- bcc molybdenum: DFT (PBE) volume 15.8 Å³ per atom [experiment: volume = 15.59 Å³/atom (diffraction)]
- ZrTiSr2Se6 [P4/mmm]: MACE-MPA-0 (machine-learned potential) lowest optical phonon at the zone centre (negative if imaginary) -109.4 cm⁻¹
- Co3PtGeSi3 [R3]: DFT (PBE) volume 12.2 Å³ per atom
- Ni2Co3Si10 [C2/m], -4.5% equibiaxial strain in (001): DFT-LDA density of states within about 0.4 eV of the Fermi level 0.198 states/eV per atom
- AlIn3PAs3 [P3m1]: PBE+D3(BJ) volume 26.6 Å³ per atom
- Cu2Sc [I4/mmm]: DFT (PBE) formation energy -0.27 eV per atom
- MgHgSeTe [P4/mmm]: DFT (PBE) formation energy -0.51 eV per atom
- Sn4SeTe3 [P4/mmm]: r2SCAN meta-GGA volume 31.0 Å³ per atom
- ZnMgO2 [R3m], +1% equibiaxial strain in (0001): GW (G0W0 from PBEsol) calculated band gap 3.20 eV [experiment: Mg0.5Zn0.5O (alloy): band gap = 4.5 eV (film, metastable solid solution)]
- SiPb [P6_3mc], at the lattice parameters of SiIn: RPBE calculated band gap 0.00 eV
- Al2PN [P-4m2]: DFT (PBE) formation energy -0.71 eV per atom
- calcium iodide [Pnnm]: r2SCAN meta-GGA volume 41.8 Å³ per atom
- zinc-blende GaP [F-43m]: r2SCAN meta-GGA melting point 1761 K [experiment: melting point = 1467 °C, or 1740 K (sphalerite, under 35 atm vapor pressure)]
- Zn3CdMgSe5 [R3m], at the lattice parameters of MgCdZn3S5: RPBE mean electron effective mass 0.15 electron masses
- WHfCN [R3m], under 10 GPa pressure: DFT (PBE) volume 10.9 Å³ per atom
- alpha-zinc phosphide: r2SCAN meta-GGA calculated band gap 0.68 eV [experiment: band gap = 1.5 eV (300 K, direct)]
- TiSnS3Se [P3m1], +2.4% biaxial strain in the (0001) plane, other dimensions held: PBE+D3(BJ) (remark: without LO-TO splitting) highest zone-center phonon frequency 347 cm⁻¹
- yttrium niobate [P-4m2]: revPBE (remark: doubtful) mean electron effective mass 0.65 electron masses
- Al2SeS [P-6m2], P-6m2 configuration, 0% heteroatomic pairs: DFT-LDA calculated band gap 1.18 eV
- ZnNi4O5 [Immm], +3% (001) biaxial strain, out-of-plane dimension fixed: rigid-ion Morse (force field) energy relative to the unstrained cell 21.66 meV/atom, mean in-plane stress, positive in tension 11.68 GPa
- TiGeO4 [Pmn2_1]: WC (remark: doubtful: it includes the strain energy of another functional's geometry) formation energy -2.41 eV per atom
- Ti2SiGe [P-6m2], -0.8% biaxial strain in the (0001) plane: r2SCAN meta-GGA mean Fermi velocity 3.952 10⁵ m/s, energy relative to the unstrained cell 1.021 meV/atom, mean in-plane stress, positive in tension -1.121 GPa
- Zr2GeSiO8 [I-4]: mBJ (remark: doubtful) mean electron effective mass 2.80 electron masses
- GeSi3 [P3m1]: PET-OMat-S (machine-learned potential) volume 21.1 Å³ per atom